First-principles data

1. BiNb2Ge2Sb in P4mm: GGA-PBE computed VBM–CBM gap 0.0 eV
2. double perovskite Ba2ZnMoO6, (110) surface plane, 8.7-Å-thick slab: GGA-PBE computed VBM–CBM gap 1.6 eV
3. Al2Si2O7 in C2/c, (001) surface, 4.4 Å film: HSE06@PBE computed VBM–CBM gap 5.6 eV
4. ordered InTe0.5Se0.5 in Pmn21: PBE0@PBE computed VBM–CBM gap 1.8 eV
5. KTiS2 in R-3m, (11-20) surface, 3.7 Å film: GGA-PBEsol computed VBM–CBM gap 0.2 eV
6. sodium tetrachlorobismuthate in C2/m, ultrathin sheet, 1L: HSEsol computed VBM–CBM gap 3.7 eV
7. FeSi-type AuBe: LDA computed VBM–CBM gap 0.0 eV; vs measured: band gap 0 eV (a metal, no gap)
8. KMgSb in P4/nmm, (100) surface plane, 19.4-Å-thick slab: HSE06@PBE computed VBM–CBM gap 1.6 eV
9. RuNiGeSi in P21, (100) surface, 9.4 Å film: GGA-PBE computed VBM–CBM gap 0.0 eV
10. beta-TaNO in P21/c, (001) surface, 10.1 Å film: GGA-PBE computed VBM–CBM gap 1.8 eV; vs measured: bulk TaNO (P21/c): band gap 2.4 eV (powder, metal-loaded photocatalyst)
11. AlInGa6Sb6As2 in Imm2: GGA-PBEsol computed VBM–CBM gap 0.0 eV
12. PbGeCl4 in C2/m: GGA-PBEsol computed VBM–CBM gap 2.8 eV
13. CdZn5S3O3 in P3m1: HSE computed VBM–CBM gap 1.0 eV
14. indium tantalate, (001)-cut slab, ca. 8 Å thick, outermost oxygen exchanged for selenium: GGA-PBEsol computed VBM–CBM gap 0.3 eV
15. thallium iodide in Cmcm: GLLB-SC computed VBM–CBM gap 3.5 eV; vs measured: band gap 2.8 eV
16. Y2MgSe4 in Fd-3m: GGA-PBEsol computed VBM–CBM gap 1.2 eV
17. GeSiC2 in I-42d, (110) surface, 11.1 Å film, hydrogen-capped: GGA-PBEsol computed VBM–CBM gap 1.9 eV
18. Tl2SnCl6 in Fm-3m, (111) surface, 5.9 Å film: LDA computed VBM–CBM gap 2.3 eV
19. NbWO4 in Cmmm, (100) surface plane, 14.0-Å-thick slab: GGA-PBEsol computed VBM–CBM gap 0.0 eV
20. Mg2SnSiN4 in I-4, (100) surface, 4.7 Å film: HSE06@PBE computed VBM–CBM gap 1.7 eV
21. Pb4S2SeTe in C2/m, (100) surface plane, 21.1-Å-thick slab: GGA-PBEsol computed VBM–CBM gap 0.5 eV
22. La2Y2Sc3AlO12 in P-4: GGA-PBE computed VBM–CBM gap 3.2 eV
23. MgSnN2 in P3m1: HSE computed VBM–CBM gap 0.6 eV; vs measured: MgSnN2 (alloy, Fm-3m): band gap 2.3 eV
24. Ga2AlPAs2 in Imm2: GGA-PBE computed VBM–CBM gap 1.0 eV